At the DFT-PBEsol level, NiAs-type NbS (space group P6$_3$/mmc, #194) (remark: the lattice has imaginary phonons at 295 K in one or more functionals) shows a cell length a of 3.255 Å and a cell parameter along the c axis of 6.598 Å. When NbS (P63/mmc) is measured, a = 3.32, c = 6.46 Å (NiAs type).
According to DFT-r2SCAN, rock-salt LaSe (space group Fm-3m) (remark: without dispersion, so weakly bound layers or chains may lie too far apart) has a cell length a of 6.108 Å. In experiments on LaSe (Fm-3m), a = 6.066 Å (NaCl type).
At the DFT (LDA) level, wurtzite GaN with In on 16.7% of the cation sites ((0001) film at +2% biaxial strain, one quasi-random Ga40In8N48 cell) (remark: not checked against measurements) shows a cell length a of 3.275 Å and a cell parameter c of 5.168 Å.
According to DFT (LDA), the perovskite phase of SrSnO$_3$ (biaxially strained (001) film, ε = +3%, Pnma structure, pseudocubic axes a$_{pc}$ ≤ b$_{pc}$) (remark: not checked against measurements) has an a-axis length of 4.126 Å, a b lattice parameter of 4.126 Å, a unit-cell edge length c of 3.919 Å, a volume per formula unit of 66.72 Å3 and an average bond angle at the anions bridging octahedra of 155.6 °.
According to DFT-r2SCAN, Li2RhGa (space group F-43m) has a cell length a of 5.943 Å. In the lab, it shows a = 6.032 Å.
According to DFT (LDA), wurtzite AlN with Ga on 16.7% of the cation sites and Lu on 16.7% of the cation sites (stress-free, one quasi-random Al32Ga8Lu8N48 cell) (remark: not checked against measurements) has a cell length a of 3.197 Å and a cell parameter c of 5.051 Å.
According to DFT-PBEsol, layered hexagonal GaN doped with 8.33 cat% Sb, held flat (zero external stress, random alloy modelled by one Ga$_{44}$Sb$_4$N$_{48}$ SQS) (remark: not checked against measurements) has a cell length a of 3.373 Å and a cell parameter c of 4.744 Å.
According to DFT-HSE06, Be-doped polar orthorhombic Hf$_{0.5}$Zr$_{0.5}$O$_2$ (Pca2₁) with Be on 9.38% of cation sites and charge-compensating vacancies on 4.69% of O sites (zero external stress, random alloy modelled by one Zr$_{15}$Hf$_{14}$Be$_3$O$_{61}$ SQS) (remark: not checked against measurements) has a cell length a of 5.236 Å, a unit-cell parameter b of 5.016 Å and a cell parameter c of 5.083 Å.
At the DFT (LDA) level, wurtzite ZnO with 66.7% Mg on the cation sublattice ((0001) film, 0% biaxial strain, one Mg$_{32}$Zn$_{16}$O$_{48}$ SQS) (remark: not checked against measurements) shows a cell length a of 3.229 Å and a cell parameter c of 5.059 Å.
At the DFT-HSE06 level, wurtzite AlN:Mg (6.25% of cation sites) with compensating N vacancies (2.08% of N sites) (zero external stress, random alloy modelled by one Al$_{45}$Mg$_3$N$_{47}$ SQS) (remark: not checked against measurements) shows a cell length a of 3.130 Å and a cell parameter c of 4.985 Å.
According to DFT (LDA), layered hexagonal GaN doped with 50 cat% Sc, held flat (zero external stress, random alloy modelled by one Ga$_{24}$Sc$_{24}$N$_{48}$ SQS) has a cell length a of 3.491 Å and a cell parameter c of 4.442 Å.
At the r2SCAN+rVV10 level, w-ZnO ((0001) film, +3% epitaxial strain) (remark: not checked against measurements) shows a cell length a of 3.322 Å and a cell parameter c of 5.020 Å.
According to r2SCAN+rVV10, the perovskite phase of SrTiO$_3$ ((110) film at +1% biaxial strain, space group Cc, pseudocubic axes a ≤ b) (remark: not checked against measurements; its symmetry isn't settled) has an a-axis length of 3.905 Å, a b lattice parameter of 3.905 Å, a unit-cell edge length c of 3.936 Å, a volume per formula unit of 60.01 Å3, an average bond angle at the anions bridging octahedra of 172.4 ° and a maximum deviation of the cell angles from 90° of 0.9 °.
According to DFT (LDA), the perovskite phase of LaLuO$_3$ (Pnma, cell relaxed at zero pressure, pseudocubic frame with a ≤ b ≤ c) (remark: this method missed its lab check) has an a-axis length of 4.101 Å, a b lattice parameter of 4.107 Å, a unit-cell edge length c of 4.107 Å and a volume per formula unit of 69.15 Å3.
At the RPBE level, B2 MgAu (space group Pm$\bar{3}$m, #221) shows a cell length a of 3.342 Å. Experiment gives it a = 3.266 Å (CsCl type (B2)).
According to DFT-PBEsol, layered hexagonal (held flat) GaN with B on 4.17% of the cation sites (clamped to the wurtzite phase's (0001) plane at 0% biaxial strain, one quasi-random Ga46B2N48 cell) (remark: not checked against measurements) has a cell length a of 3.156 Å and a cell parameter c of 5.167 Å.
According to DFT-PBEsol, the polar Pca2₁ phase of HfO$_2$ with 3.12 cat.% Sc and 3.12 cat.% Nb (zero external stress, random alloy modelled by one Hf$_{30}$ScNbO$_{64}$ SQS) (remark: not checked against measurements) has a cell length a of 5.224 Å, a unit-cell parameter b of 5.012 Å and a cell parameter c of 5.038 Å.
At the DFT-HSE06 level, Mg-doped polar orthorhombic Hf$_{0.5}$Zr$_{0.5}$O$_2$ (Pca2₁) with Mg on 6.25% of cation sites and charge-compensating vacancies on 3.12% of O sites (zero external stress, random alloy modelled by one Hf$_{15}$Zr$_{15}$Mg$_2$O$_{62}$ SQS) (remark: not checked against measurements) shows a cell length a of 5.228 Å, a unit-cell parameter b of 5.051 Å and a cell parameter c of 5.085 Å.
At the DFT-PBEsol level, NaCl-type GaN with Nd substituting 4.17% of the cations (zero external stress, random alloy modelled by one Ga$_{46}$Nd$_2$N$_{48}$ SQS) (remark: not checked against measurements) shows a cell length a of 4.276 Å.
According to r2SCAN+rVV10, wurtzite GaN with 16.7% Gd on the cation sublattice (zero external stress, random alloy modelled by one Ga$_{40}$Gd$_8$N$_{48}$ SQS) (remark: not checked against measurements) has a cell length a of 3.290 Å and a cell parameter c of 5.267 Å.
At the DFT-r2SCAN level, tin phosphide (SnP$_3$) (space group R$\bar{3}$m, #166) shows an a (hexagonal axes) of 7.401 Å and a cell dimension c referred to hexagonal axes of 10.770 Å.
At the DFT-HSE06 level, polar orthorhombic (Pca21) ZrO2 with Sr on 3.12% of the cation sites and Ta on 6.25% of the cation sites (stress-free, one quasi-random Zr29Ta2SrO64 cell) (remark: not checked against measurements) shows a cell length a of 5.277 Å, a unit-cell parameter b of 5.063 Å and a cell parameter c of 5.093 Å.
At the DFT-PBEsol level, a rutile TiO$_2$/GeO$_2$ (100) superlattice (2 and 2 cation planes in turn, stress-free, space group Pmn21, the ideal rutile cell's axes) (remark: not checked against measurements) shows an a-axis length of 4.521 Å, a b lattice parameter of 4.515 Å, a unit-cell edge length c of 2.906 Å and a volume per formula unit of 29.66 Å3.
At the DFT-PBEsol level, lanthanum-substituted ZrO$_2$ in the polar oIII phase (Pca2_1, 12.5 cat.% dopant aggregated on neighboring cation sites, compensated by V_O on 3.12% of the O sublattice) (unstrained Zr$_{28}$La$_4$O$_{62}$ supercell) (remark: not checked against measurements; the polar phase is strongly distorted) shows a cell length a of 5.278 Å, a unit-cell parameter b of 5.128 Å and a cell parameter c of 5.169 Å.
According to DFT (LDA), a rutile TiO$_2$/ZrO$_2$ (001) superlattice (period of 3 + 3 cation planes, relaxed to zero stress, Amm2 symmetry, axes referred to ideal rutile with a ≤ b) (remark: not checked against measurements) has an a-axis length of 4.689 Å, a b lattice parameter of 4.689 Å, a unit-cell edge length c of 3.080 Å, a volume per formula unit of 33.86 Å3 and a maximum deviation of the cell angles from 90° of 0.5 °.
At the DFT (LDA) level, polar orthorhombic (Pca21) Hf0.5Zr0.5O2 with Eu on 6.25% of the cation sites and compensating vacancies on 1.56% of the O sites (stress-free, one quasi-random Hf15Zr15Eu2O63 cell) (remark: not checked against measurements) shows a cell length a of 5.215 Å, a unit-cell parameter b of 5.016 Å and a cell parameter c of 5.046 Å.
According to DFT-r2SCAN, AlN:Zn,Ta (4.17 and 2.08 cat%, respectively), layered hexagonal structure with the layers fixed flat (zero external stress, random alloy modelled by one Al$_{45}$Zn$_2$TaN$_{48}$ SQS) (remark: not checked against measurements) has a cell length a of 3.304 Å and a cell parameter c of 4.180 Å.
At the r2SCAN+rVV10 level, wurtzite Al0.75Sc0.25N with Ga on 8.33% of the cation sites ((0001) film at -3% biaxial strain, one quasi-random Al32Sc12Ga4N48 cell) (remark: not checked against measurements) shows a cell length a of 3.127 Å and a cell parameter c of 5.167 Å.
At the DFT-PBEsol level, Al-doped polar orthorhombic HfO$_2$ (Pca2₁) with Al on 6.25% of cation sites and charge-compensating vacancies on 1.56% of O sites ((001) film, -1% biaxial strain, one Hf$_{30}$Al$_2$O$_{63}$ SQS) (remark: not checked against measurements) shows a cell length a of 5.167 Å, a unit-cell parameter b of 4.948 Å and a cell parameter c of 5.062 Å.
According to DFT-r2SCAN, wz-AlN:Li,Hf with 12.5% Li and 25% Hf as percentages of all cation sites (zero external stress, random alloy modelled by one Al$_{30}$Hf$_{12}$Li$_6$N$_{48}$ SQS) (remark: not checked against measurements) has a cell length a of 3.293 Å and a cell parameter c of 4.910 Å.
At the r2SCAN+rVV10 level, Ga/Ta co-substituted anatase TiO$_2$ with 1 Ga and 1 Ta on the Ti sublattice per 16 f.u. (lowest-energy atomic arrangement found, Pmm2 after optimization at zero stress, referred to ideal anatase axes a ≤ b) (remark: not checked against measurements) shows an a-axis length of 3.778 Å, a b lattice parameter of 3.780 Å, a unit-cell edge length c of 9.591 Å and a volume per formula unit of 34.24 Å3.
At the r2SCAN+rVV10 level, anatase TiO2 with 2 Sc for Ti and 2 F for O in 8 formula units (lowest arrangement found, stress-free, space group C2/m, the ideal anatase cell's axes a ≤ b) (remark: not checked against measurements) shows an a-axis length of 3.802 Å, a b lattice parameter of 3.850 Å, a unit-cell edge length c of 9.838 Å, a volume per formula unit of 35.99 Å3 and a maximum deviation of the cell angles from 90° of 1.1 °.